Task: estimate the r2SCAN+D3(BJ) result for 1T'-TaTe2 (C2/m, No. 12).
Answer: lattice constant a 14.82 Å, lattice constant b 3.660 Å, lattice constant c 9.446 Å, density 9.100 g/cm³, mean distance to the nearest neighbour 2.736 Å and β of the conventional cell 111.2 °
When it is measured, a = 14.76, b = 3.63, c = 9.32 Å (X-ray diffraction at room temperature, on the paper's own axes) and the density is 9.4 g/cm³.

Q: What does PBEsol give for VKN2 (Fd-3m, No. 227)?
A: The Poisson's ratio (Hill average) is 0.371, the longitudinal speed of sound in a polycrystal is 7.289 km/s, the transverse speed of sound in a polycrystal is 3.304 km/s and the elastic Debye temperature is 429.2 K.

Task: estimate the r2SCAN result for Pb5SnSe5Te (P3m1, No. 156).
Answer: volume 30.0 Å³ per atom

Task: estimate the HSE06 result for PtCr2WN (P4/mmm, No. 123).
Answer: formation energy -0.27 eV per atom

Task: estimate the HSE06 result for Cd2PbSSe2 (Cm, No. 8) (remark: doubtful).
Answer: electron effective mass 0.69 electron masses

Q: What does MEAM (force field) give for Pd5Cu (Cmmm) (+1.5% biaxial strain in the (001) plane, other dimensions held)?
A: The energy relative to the unstrained cell is 7.365 meV/atom and the mean in-plane stress, positive in tension is 5.351 GPa.

Q: What does G0W0+BSE give for GeHfO3 (R3m, No. 160)?
A: The binding energy of the lowest direct exciton is 0.387 eV, the energy of the lowest bright exciton is 5.176 eV and the refractive index at 589 nm with excitons is 2.144.

Q: What does GAM give for C12H16Cl2AuN4O2 (P-1, No. 2)?
A: The computed band gap is 0.00 eV.

Task: estimate the PBEsol result for CdSn3S4 (Pm-3m, No. 221).
Answer: formation energy -0.46 eV per atom

Q: What does PBEsol give for Cu2ScYO4 (P-3m1, No. 164) (-2.4% isotropic strain within the (0001) plane) (remark: doubtful)?
A: The hole mass (harmonic mean over directions) is 1.598 m_e.

Task: estimate the LAK result for RuRh (Pmma).
Answer: density of states within about 0.2 eV of the Fermi level 1.104 states/eV per atom and mean Fermi velocity 4.132 10⁵ m/s

Task: estimate the HSE06+D3(BJ) result for C16H6Cl2N4 (P21/c, No. 14) (at a pressure of 1 GPa) (remark: without LO-TO splitting).
Answer: highest zone-center phonon 3242 cm⁻¹